With PET-OMat-S (machine-learned potential), we obtain for the (11-20) facet of hexagonal InScSe3 in P6_3/mmc, no. 194 (film 8.6 angstroms in thickness) a surface energy σ of 0.13 J/m².

With PET-OMAD-S (machine-learned potential), we obtain for the In_Ga defect in B2 NiGa in Pm-3m, no. 221 (sublattice concentration 1/16) a substitution energy of 0.82 eV.

With GGA-PBE, we obtain for Al4PAs2Sb in Pmm2 a harmonic mean of the directional hole effective masses of 0.354 m_e, a polycrystalline shear modulus in the Voigt-Reuss-Hill approximation of 38.10 GPa, a VRH Young's modulus of 95.63 GPa, a frequency of the highest optical mode at Γ in the computed cell of 403.1 cm^-1, a Poisson's ratio from the Hill-averaged bulk and shear moduli of 0.255 and an empirically estimated Vickers hardness of 5.754 GPa.

Calculations on tetragonal Mg3H2Cl4 in I4/mmm, no. 139 with GGA-PBEsol yield a cell parameter a of 7.288 Å, a lattice parameter c of 7.257 Å, a volumetric mass density of 1.868 g cm⁻³, an average nearest-neighbor distance of 2.132 Å and a shortest interatomic distance d_min of 1.814 Å.

Calculations on the N_S defect (site 3 of 8) in trigonal ZrSnS4 in P3m1, no. 156 (sublattice concentration 1/24) with PBE+D3(BJ) yield a substitution energy of 2.95 eV.

With DFT-LDA, we obtain for cubic Ag in Fm-3m, no. 225 a mean density of states in a window of roughly ±0.4 eV centred on E_F of 0.283 states/eV per atom.

With r2SCAN+D3(BJ), we obtain for a 2D form of rhombohedral CdCl2 in R-3m, no. 166 (thickness of 2 layers) a calculated E_g (direct) of 4.455 eV. Experiment gives bulk CdCl2 (R-3m) a band gap of 6.4 eV (single crystal, near-normal-incidence reflectance).

Calculations on the Ga_Si defect in MnP-type PtSi (with 12.5% gallium) with GGA-PBEsol yield a mean density of states in a window of roughly ±0.4 eV centred on E_F of 0.220 states/eV per atom.

With GGA-PBEsol, we obtain for a neutral Mo-on-S antisite (next to 2 Mo and 1 W) in a sheet of W2MoS6 (27-atom cell, from the pure elements) an E_form of 5.85 eV.

Calculations on a (100)-oriented film of HfO2 (ca. 10 Å thick) with HSE06@PBE yield a calculated E_g (direct) of 6.070 eV.

Calculations on tetragonal ordered AlSb0.5As0.5 in P-4m2, no. 115 with PET-OMat-S+D3(BJ) (machine-learned potential) yield an E_mix (ref. AlSb and AlAs, both F-43m) of 29.17 meV/atom.

Calculations on a (100)-oriented film of CaBGeP (~8 Å thick, indexed on the ordered crystal's axes, outermost Ge replaced by Zr) with GGA-PBEsol yield an E_vac − E_VBM of 3.28 eV.

With GGA-PBE, we obtain for the (100) facet of Cu2Sb-type MnAlGe in P4/nmm, no. 129 (film 7.7 angstroms in thickness) (remark: doubtful: it includes the strain energy of another functional's geometry) a surface energy σ of 1.35 J/m².

With PBE+D3(BJ), we obtain for a substitutional vanadium impurity at the tungsten site in 2H-WSe2 (-0.5% equibiaxial strain parallel to (0001), V doping level 12.5%) a cell parameter a of 3.264 Å, a lattice parameter c of 12.69 Å, an average distance from the impurity site to the 6 nearest atoms of 2.479 Å and a relative change in mean atomic volume of -0.915 %.

Calculations on the Nb_Zr defect (next to 3 C and 3 N) in rhombohedral Zr4CN3 in R-3m, no. 166 (sublattice concentration 1/16) with r2SCAN+rVV10 (remark: doubtful: it includes the strain energy of another functional's geometry) yield a substitution energy of 1.25 eV.

Calculations on the Va_O^0 defect (next to 3 Ga) in monoclinic ScGa3O6 in Cm, no. 8 (30-atom supercell, elemental reference states) with r2SCAN meta-GGA (remark: doubtful: it includes the strain energy of another functional's geometry) yield an E_form of 4.52 eV.

With PBE+D3(BJ), we obtain for a 2D form of rhombohedral ordered GaTe0.5Se0.5 in R3m, no. 160 (thickness of 2 layers) an energy of cleavage of 0.33 J/m².

Calculations on the (100) facet of tetragonal Sr2Pb3 in P4/mbm, no. 127 (film 8.4 angstroms in thickness) with GGA-PBE yield a calculated electronic band gap of 0.00 eV.

Calculations on a neutral Cd-on-Mg antisite in MgCdTe2 in P3m1 (36-atom cell) with GGA-PBEsol yield a calculated largest spacing between adjacent energy levels near the Fermi level of 1.244 eV and a calculated HOMO-LUMO energy gap ΔE_HL of 1.244 eV.

With GGA-PBE, we obtain for rhombohedral CdMnSe2 in R3m, no. 160 a cell volume per atom of 27.7 Å³ per atom.

With vdW-DF-cx, we obtain for the (11-20) surface of Al4C2Si in R-3m (7.1 Å film) an E_vac − E_CBM of 3.79 eV.

With r2SCAN+rVV10, we obtain for the Al_Sc defect in rhombohedral InScGa2O6 in R3, no. 146 (sublattice concentration 1/4) a substitution energy of 1.67 eV.

Calculations on tetragonal LiCuBr2 in P-4m2, no. 115 with PBE+D3(BJ)+SOC yield a calculated E_g (direct) of 1.795 eV.

With AM05, we obtain for a neutral Nb interstitial in NbP in I41md (36-atom cell, P-rich) (remark: doubtful: it includes the strain energy of another functional's geometry) an E_form of 6.47 eV.

With GGA-PBEsol, we obtain for the (110) facet of orthorhombic CoNiB2 in Amm2, no. 38 (film 6.2 angstroms in thickness) a workfunction of 5.44 eV.

With WC, we obtain for the (100) surface of WAs2 in C2/m (8.0 Å film) (remark: doubtful: it includes the strain energy of another functional's geometry) a surface energy σ of 1.45 J/m².

With non-SCC DFTB+LJ (tight binding), we obtain for the (110) facet of cubic BN in F-43m, no. 216 (film 16.7 angstroms in thickness) a surface energy σ of 1.74 J/m².

With GGA-PBEsol, we obtain for the (110) facet of orthorhombic KMnFeAs2 in Cmme, no. 67 (film 7.3 angstroms in thickness) an average nearest-neighbor distance of 2.499 Å, a geometric slab thickness excluding atomic radii of 6.509 Å and a shortest interatomic distance d_min of 2.244 Å.

Calculations on BiSbTe3 in P2/m with PBE+D3(BJ) yield a cell volume per atom of 32.4 Å³ per atom.

Calculations on a 2D form of rhombohedral GeSe (1-layer-thick film) with DFT-LDA (remark: doubtful) yield an E_vac − E_CBM of 3.72 eV. As measured, GeSe (Pnma) has an electron affinity of 4.27 eV (ionisation energy less the band gap).

Calculations on the Va_Al^0 defect (site 2 of 3) in monoclinic ordered Ga0.5Al1.5BN3 in Cm, no. 8 (36-atom supercell, elemental reference states) with r2SCAN meta-GGA (remark: doubtful: it includes the strain energy of another functional's geometry) yield an E_form of 7.98 eV.

With GGA-PBE, we obtain for the (110) facet of orthorhombic FeCoNi2 in Pmm2, no. 25 (film 6.1 angstroms in thickness) a mean density of states in a window of roughly ±0.2 eV centred on E_F of 1.096 states/eV per atom, a DOS spin polarization near E_F of -77.11 % and a maximum site-projected spin moment of 2.870 μ_B.